DFT results

When IrSc (Pm-3m) is measured, the formation enthalpy is -179.4 kJ/mol (powder, direct synthesis calorimetry). When CsCl-type IrSc is calculated with r2SCAN meta-GGA, the E_f is -1.1 eV/atom. We ran the study of doping limits (r2SCAN, against HSE06's band edges) on α-samarium sesquisulfide and found that its n-type dopability limit below the conduction-band minimum (CBM) is -1.66 eV and its lowest Fermi level attainable by p-type doping, referenced to the VBM is 0.13 eV. In experiments on SrNiSn3 (I4mm), the volume is 24.44 Å³/atom (diffraction). When SrNiSn3 (I4mm) is calculated with DFT (PBEsol), the mean atomic volume is 24 Å3/atom. When the (100) surface of Zr5Si4 (P41212) is calculated with r2SCAN meta-GGA, the E_vac − E_F is 4.0 eV.